Simulation summary

Within r2SCAN+rVV10, tetragonal Ag1 Al3 P2 Te2 in P-4m2, #115 is found to have a bulk modulus B0 of 67 GPa. Cu2CdSnTe3S in Cm was studied in DFT-HSE06, where its computed Eg^dir equals 0.69 eV and its computed Eg (with SOC) equals 0.56 eV. Within DFT-r2SCAN, the (0001) trigonal Ca7 Fe1 O48 Ru16 surface in P-31m, #162 is found to have a γ_surf of 0.8 J/m2. Within DFT-r2SCAN, ThCr2Si2-type ScCo2Si2 is found to have a modulus of rigidity of 106 GPa and a Young's modulus (Y) of 263 GPa. Within DFT-r2SCAN, hexagonal ZnTiO3 is found to have an E_form of the lowest-energy stoichiometric antisite pair of 0.99 eV. Within DFT-r2SCAN, trigonal Ir2 Ru1 in P-3m1, #164 is found to have a total magnetic moment per atom of 0.0 Bohr magnetons per atom. cubic Hf1 Tc2 Zr1 in Fm-3m, #225 was studied in DFT-r2SCAN, where its E_ads(F) from r2SCAN equals -2.328 eV. Within r2SCAN+U, at the ground state's structure, orthorhombic Al1 Ba1 La1 O4 in P212121, #19 is found to have a Ce(III) 5d level depth below EC (est.) of 0.77 eV. Within DFT-r2SCAN, the (01-12) rhombohedral B2 Ba1 Hf1 O6 surface in R-3, #148 is found to have a γ_surf of 0.8 J/m2. the (1 0 3) tetragonal Cd1 Mg1 Te4 Zn2 surface in I-4, #82 was studied in r2SCAN+rVV10, where its γ_surf equals 0.6 J/m2. the (1 0 0) orthorhombic F1 In1 surface in Pbcm, #57 was studied in r2SCAN+rVV10, where its ionisation energy equals 4.5 eV. the (1 1 0) L12 ZrIr3 surface was studied in DFT-r2SCAN, where its γ_surf equals 2.9 J/m2. Within DFT-r2SCAN, Cu as a dilute alloying solute in tetragonal B2 Cr1 Ta2 in P4/mbm, #127 is found to have a solution enthalpy ΔH_sol of copper of 0.77 eV, a Cu dissolution enthalpy under solute-saturated conditions of 0.77 eV, a change in supercell volume due to one Cu atom of 0.4 Å³ and an enthalpy of solution at saturation relative to that from the pure element of 0.00 eV. Within DFT-r2SCAN, the (3 1 0) tetragonal Fe4 Pt1 surface in I4/m, #87 is found to have a γ_surf of 2.3 J/m2. ReAl31Sb8As24 in R3m was studied in r2SCAN+rVV10, where its bulk modulus B0 equals 72 GPa. Within r2SCAN+U, tetragonal Ca4 Fe3 Mg1 O8 in P-4, #81 is found to have a site magnetic moment (max.) of 3.38 Bohr magnetons, a magnetization of 0.23 T and a ferromagnetic stabilization energy relative to the lowest competing magnetic order of -56.7 meV per magnetic atom. Within DFT-r2SCAN, orthorhombic F1 Sc1 Se1 in Cmcm, #63 is found to have a mass per unit volume of 4.33 g/cm^3, an energy above the convex hull of competing phases of 48 meV per atom and a crystal binding energy relative to isolated atoms of 5.42 eV per atom. the (3 2 1) γ-Au5Zn8 surface in I-43m, #217 was studied in DFT-r2SCAN, where its γ_surf equals 0.9 J/m2. the (0 1 0) orthorhombic Au1 Ca2 N1 surface in Cmcm, #63 was studied in DFT-r2SCAN, where its work function equals 4.0 eV. hexagonal Mn2 O8 Sn3 in P63mc, #186 (element: Li) was studied in r2SCAN+U, where its computed band gap after filling with lithium equals 0.00 eV. monoclinic Hf1 K2 Se3 in C2/m, #12 was studied in DFT-HSE06, where its computed electronic band gap equals 2.8 eV. Within r2SCAN+rVV10, rhombohedral Al15 As4 Sb12 W1 in R3m, #160 is found to have a mass per unit volume of 4.43 g/cm^3, an energy above the convex hull of competing phases of 137 meV per atom and a crystal binding energy relative to isolated atoms of 3.63 eV per atom. orthorhombic Cd1 Mg2 S3 in Fdd2, #43 was studied in DD-RSH-CAM with spin-orbit coupling, where its computed smallest vertical gap relative to the band gap Eg, both from DD-RSH-CAM equals 0.00 eV. the (1 0 -2) monoclinic La1 O9 Ta3 surface in P21/m, #11 was studied in DFT-r2SCAN, where its γ_surf equals 0.6 J/m2. Within r2SCAN0, trigonal Hf5 O36 Sr24 Ti1 in P-3, #147 is found to have an average volume per atom of 15 Å³ per atom. the (0001) hexagonal As1 Si1 surface in P63/mmc, #194 (against: water) was studied in band alignment (HSE06, as a correction to r2SCAN+rVV10), where its CBM energy above the H⁺/H₂ level at pH 7 (HSE06) equals -0.06 eV, its HSE06 driving force for water oxidation at pH 7 equals -0.21 eV and its lower of the HER and OER driving forces at pH 7 for the most stable facet (HSE06) equals -0.21 eV. Within r2SCAN+rVV10, hexagonal Cl2 Gd1 H1 in P63/mmc, #194 is found to have an average volume per atom of 20 Å³ per atom. SrIBr in Pnma was studied in DFT-HSE06, where its computed Eg^dir equals 5.12 eV and its computed Eg (with SOC) equals 4.86 eV. In the lab, it shows an optical gap of 5.7 eV (78 K). beta-AgAlO2 was studied in r2SCAN+rVV10, where its bulk modulus B0 equals 125 GPa. orthorhombic Br3 Pb1 Rb1 in Pnma, #62 was studied in DFT-r2SCAN, where its ε_elec from r2SCAN equals 3.82. tetragonal Ag1 Ga3 Pm1 in I-4m2, #119 was studied in r2SCAN+rVV10, where its {001} Wulff area fraction equals 0.0 %. Within DFT-HSE06, rhombohedral perovskite BiAlO3 is found to have a computed electronic band gap of 4.1 eV.